Simulation summary

Compound; Symmetry; System; Method; Remark; Result; observed
triclinic ClRuTe; No. 1; -; r²SCAN+rVV10; -; volume 23 Å³/atom; -
monoclinic C7H4Br2O; No. 4; same cell size and shape as C7H4Cl2O; HSE06+D3; -; computed band gap 3.4 eV; -
orthorhombic B4Lu2Rh5; No. 69; -; SOGGA11; -; computed band gap 0.0 eV; -
monoclinic Na5NpO6; No. 12; -; PET-OMat-S+D3(BJ) (machine-learned potential); -; volume 13 Å³/atom; volume 13.07 Å³/atom (298 K, diffraction)
monoclinic CMoSi2WY2; No. 8; ε_[001] = -1%, uniaxial; PET-OMAD-S (machine-learned potential); -; "energy relative to the unstrained cell 0.616 meV/atom; uniaxial stress, positive in tension -1.161 GPa"; -
rhombohedral La2O6PbZr; No. 155; -; HSE; -; computed band gap 2.8 eV; -
trigonal Cl6FeInMg; No. 149; -; r²SCAN; -; computed band gap 0.0 eV; -
tetragonal Au5In; No. 123; -; AM05; doubtful: it includes the strain energy of another functional's geometry; energy relative to the R32 structure 38.79 meV/atom; -
orthorhombic CaPb2SeTe2; No. 71; -; AK13; doubtful; mean electron effective mass 0.19 m_e; -
orthorhombic InSb; No. 53; ε_[001] = -3%, uniaxial; r²SCAN; -; volume 28 Å³/atom; unstrained InSb (F-43m): volume 34.12 Å³/atom (diffraction)
FrKGaAgCl6; F-43m; on the lattice of FrKScAgCl6; GGA-PBEsol; -; median energy of the optical transitions 7.750 eV; -
orthorhombic Pb4SSe2Te; No. 65; -; GFN1-xTB (tight binding); -; volume 26 Å³/atom; -